Computed values

We ran GGA-PBE on tetragonal Hf<sub>2</sub>LaNaO<sub>6</sub> (space group P4/mmm) (at the lattice parameters of NaLaTi<sub>2</sub>O<sub>6</sub>) and found that its mean electron effective mass is 0.54 m_e.
When orthorhombic MoSe<sub>8</sub>TiW<sub>2</sub> (space group Pmm2) (+2% biaxial strain parallel to (010)) is calculated with GFN1-xTB (tight binding), the density of states within about 0.4 eV of the Fermi level is 0.407 states/eV per atom, the energy relative to the unstrained cell is 7.063 meV/atom and the mean in-plane stress, positive in tension is 2.854 GPa.
When hexagonal CuIn<sub>3</sub>S<sub>3</sub>Te<sub>2</sub> (space group P-62m) is calculated with LDA, the formation energy is -0.2 eV/atom.
We ran GGA-PBEsol on orthorhombic GeO<sub>6</sub>Si<sub>2</sub> (space group C222) (+0.8% biaxial strain parallel to (001)) and found that its longest distance from Ge to its first shell of neighbours is 1.733 Å and its strain normal to the (001) plane is -1.005 %.
When hexagonal HfMo<sub>2</sub>N<sub>3</sub> (space group P6<sub>3</sub>/mmc) is calculated with SevenNet-l3i5 (machine-learned potential), the formation energy is -0.7 eV/atom.
When monoclinic PdPtS<sub>2</sub>Te<sub>2</sub> (space group P2/m) is calculated with GGA-PBEsol, the volume is 21 Å³/atom.
When rhombohedral InOSeY (space group R3m) is calculated with GGA-PBEsol, the formation energy is -1.9 eV/atom.
We ran WC on hexagonal BaGe<sub>3</sub>O<sub>9</sub>Sn (space group P-6c2) (pressurized to 8 GPa) and found that its mean electron effective mass is 0.42 m_e.
We ran PET-OMat-S (machine-learned potential) on trigonal ordered HgS<sub>0.5</sub>Se<sub>0.5</sub> (space group P3m1) and found that its bulk modulus is 44 GPa.
We ran GGA-PBEsol on tetragonal O<sub>6</sub>Pb<sub>2</sub>TaZr (space group P4/mmm) and found that its volume is 14 Å³/atom.
When rhombohedral ordered In<sub>1.5</sub>Al<sub>0.5</sub>O<sub>3</sub> (space group R3) (+1.8% shear, axes [1-100] and [0001]) is calculated with GGA-PBE, the computed band gap is 1.6 eV.
We ran PET-OMAD-S (machine-learned potential) on tetragonal Al<sub>6</sub>As<sub>8</sub>BGa (space group P-42m) and found that its elastic constant C44 is 51.59 GPa, its Poisson's ratio (Hill average) is 0.254, its Vickers hardness (empirical estimate) is 6.408 GPa, its longitudinal speed of sound in a polycrystal is 5.641 km/s, its transverse speed of sound in a polycrystal is 3.238 km/s and its elastic Debye temperature is 384.6 K.
When AgCuCl2 (space group P3m1) (on the lattice of AgCuBr2) is calculated with GFN1-xTB (tight binding), the elastic constant C33 is 49.00 GPa and the elastic constant C44 is 11.11 GPa.
Experimentally, Co2S2Tl (I4/mmm) has a net moment of 0.328 μB/atom (from the saturation magnetisation). We ran rev-vdW-DF2 on tetragonal Co<sub>2</sub>S<sub>2</sub>Tl (space group I4/mmm) and found that its net magnetic moment is 0.3 μB/atom.
Experiment gives BiMnO3 (monoclinic distorted perovskite, C2/c) a band gap of 0.9 eV (powder, soft X-ray emission and absorption). When BiMnO3 (space group P4mm) is calculated with GGA-PBEsol, the computed band gap is 0.0 eV.
As measured, unstrained O2Th (Fm-3m) has a static permittivity of 18.9 (low-frequency dielectric measurement). When cubic O<sub>2</sub>Th (space group Fm-3m) (-2% biaxial strain parallel to (001)) is calculated with PBEsol+D3(BJ)-ATM, the static dielectric constant is 18.
Experimentally, HfSi (Pnma) has a volume of 16.97 Å³/atom (diffraction). We ran LDA on hexagonal HfSi (space group P6<sub>3</sub>/mmc) and found that its volume is 19 Å³/atom.
Experimentally, unstrained BaTiO3 (Pm-3m) has a band gap of 3.41 eV (thermal gap from high-temperature equilibrium conductivity (above 600 C), conductivity minimum vs PO2). When cubic BaTiO3 (space group Pm-3m) (-1.2% biaxial strain in the (001) plane) is calculated with r²SCAN, the computed smallest direct gap is 2.303 eV.
We ran GGA-PBE on TiSiO4 (space group Cmmm) (+0.8% uniaxial strain along [100]) (remark: doubtful) and found that its mean electronic relative permittivity is 5.760.
Measurements on CSi (phase not stated) find a formation enthalpy of -66.2 kJ/mol (298 K). We ran LDA on wurtzite CSi (wurtzite starting geometry) (remark: doubtful: it includes the strain energy of another functional's geometry) and found that its formation energy is -0.2 eV/atom.
We ran rigid-ion Morse (force field) on LiNbO3-type O<sub>3</sub>SnZn (uniaxial [11-20] strain of +2%) and found that its volume is 11 Å³/atom.
We ran LDA on Ge2Sc2Te5 (space group P-3m1) (+0.75% uniaxial strain along [0001]) and found that its uniaxial stress, positive in tension is 0.413 GPa.
In the lab, PbGeO3 (R-3) shows a volume of 17.08 Å³/atom (293 K, diffraction). We ran PBE+D3 on PbGeO3 (space group R32) and found that its volume is 14 Å³/atom.
We ran GGA-PBE on ZrSeTe (space group P-6m2) (on the lattice of WSeTe) and found that its density of states within about 0.2 eV of the Fermi level is 0.733 states/eV per atom.